With SCAN, we obtain for Ba3WS6 in Fm-3m a computed band gap of 0.28 eV.
With HSE06@PBE, we obtain for Nowotny–Juza lithium zinc phosphide a computed smallest direct gap of 2.629 eV.
Calculations on niobium diantimonide in C2/m with PET-OMAD-S (machine-learned potential) yield a volume of 22.2 Å³/atom. In experiments on it, the volume is 22.25 Å³/atom (130 K, diffraction).
With r²SCAN, we obtain for CaPtGa in Pnma ([100] axis strained uniaxially by +2%) a lattice constant a of 7.235 Å, a lattice constant b of 4.396 Å, a lattice constant c of 7.527 Å, a density of 8.460 g/cm³, a mean distance to the nearest neighbour of 2.726 Å and a shortest distance from Pt to its first shell of neighbours of 2.590 Å. Experiment gives CaPtGa (Pnma) a = 7.184, b = 4.429, c = 7.595 Å (diffraction, on the paper's own axes).
Calculations on Zn7S6Se in Imm2 with r²SCAN yield a hole mass (harmonic mean over directions) of 0.456 m_e.
With r²SCAN, we obtain for fresnoite (Ba2TiSi2O8) (+4.5% (001) biaxial strain) (remark: doubtful) a mean electron mass of 3.04 m_e.
Calculations on Ba2LaNbS6 in C2/m (+0.8% (001) biaxial strain) with PBE yield a mean electron mass of 0.50 m_e.
With GW (G0W0@PBEsol), we obtain for InGaAlP3 in P3m1 (-3% (0001) biaxial strain) a computed band gap of 1.56 eV.
With PBE, we obtain for NaAgCl2 in R-3m a volume of 22.7 Å³/atom.
Calculations on Ga6AlP3As4 in R3m with SevenNet-l3i5 (machine-learned potential) yield a shear modulus (Hill average) of 33.23 GPa, a Young's modulus (Hill average) of 85.14 GPa, an elastic constant C11 of 114.5 GPa, an elastic constant C12 of 43.81 GPa, an elastic constant C13 of 35.11 GPa and an elastic constant C33 of 126.7 GPa.
With PBE, we obtain for ZnCuCo4S8 in F-43m a lattice constant a of 9.557 Å, a density of 4.726 g/cm³ and a mean distance to the nearest neighbour of 2.266 Å.
Calculations on SnSi5 in C2/m (-1.5% biaxial strain in the (100) plane) with LDA yield a longest distance from Si to its first shell of neighbours of 2.561 Å and a strain normal to the (100) plane of 0.984 %.